{"formula": "MoO3-II", "sg": "No. 11", "xc": "HSE", "calculated min. direct gap [eV]": 4.256, "observed": "MoO3 (orthorhombic alpha-MoO3, Pnma): smallest direct gap = 3.2 eV (nanostructure, diffuse reflectance spectroscopy)"}